{"formula": "Hg2Mn3Se4Te", "sg": "Imm2", "xc": "DFT-HSE06", "magnetization M [Bohr magnetons per atom]": 1.50}
{"formula": "Ti4WCu3", "sg": "P4/mmm", "case": "biaxially strained by -4.5% in the (100) plane", "xc": "DFT (LDA)", "magnetization M [Bohr magnetons per atom]": 0.00}
{"formula": "HoTeH", "sg": "P-6m2", "xc": "BEEF-vdW", "remark": "not the ground state", "magnetization M [Bohr magnetons per atom]": 1.25}
{"formula": "FeNi", "sg": "Pm-3m", "case": "same cell size and shape as FePd", "xc": "DFT-PBEsol", "magnetization M [Bohr magnetons per atom]": 1.87, "experiment": "unstrained Fe0.5Ni0.5 (alloy, Fm-3m): saturation moment per atom 1.56 μB (single crystal, 300 K, disordered, volume magnetization)"}
{"formula": "UPtAs2", "sg": "P4/nmm", "xc": "SCAN+rVV10", "magnetization M [Bohr magnetons per atom]": 0.35}
{"formula": "Cr3MnSe8", "sg": "R-3m", "case": "biaxially strained by -3% in the (0001) plane", "xc": "r2SCAN-L", "magnetization M [Bohr magnetons per atom]": 0.80}
{"formula": "FeIr4In3", "sg": "P4/mmm", "case": "same cell size and shape as FeIr4Al3", "xc": "DFT-HSE06", "magnetization M [Bohr magnetons per atom]": 0.54}
{"formula": "AlB2-type PuB2", "sg": "P6/mmm", "case": "+3% uniaxial strain along [0001], other dimensions held", "xc": "DFT-PBEsol", "remark": "not the ground state", "magnetization M [Bohr magnetons per atom]": 1.32}
{"formula": "FeCo2Sn", "sg": "P4/mmm", "xc": "DFT-PBEsol", "magnetization M [Bohr magnetons per atom]": 1.30, "experiment": "FeCo2Sn (Fm-3m): saturation moment per atom 1.295 μB (film, 5 K, magnetometry)"}
{"formula": "NbFePd4", "sg": "Cmmm", "xc": "v2-sregTM", "magnetization M [Bohr magnetons per atom]": 0.00}
{"formula": "cerium sesquioxide", "sg": "P-3m1", "case": "biaxially strained by -4.5% in the (11-20) plane", "xc": "rVV10+SOC", "magnetization M [Bohr magnetons per atom]": 0.39}
{"formula": "MnCoSi", "sg": "P-62m", "xc": "LDA (VWN)", "magnetization M [Bohr magnetons per atom]": 1.03}
{"formula": "RuCoNiCu2Al5", "sg": "Amm2", "case": "-3.6% axial strain along [001] at fixed cross-section", "xc": "DFT-r2SCAN", "magnetization M [Bohr magnetons per atom]": 0.04}
{"formula": "ZrVS3Se", "sg": "Pm", "case": "+1.5% uniaxial strain parallel to [010]", "xc": "DFT (LDA)", "magnetization M [Bohr magnetons per atom]": 0.17}
{"formula": "CoPt2Zn", "sg": "P4mm", "case": "on the lattice of CoNi2Zn", "xc": "DFT-PBEsol", "magnetization M [Bohr magnetons per atom]": 0.37}
{"formula": "Rb2AuNiF6", "sg": "Fm-3m", "xc": "DFT-r2SCAN", "magnetization M [Bohr magnetons per atom]": 0.10}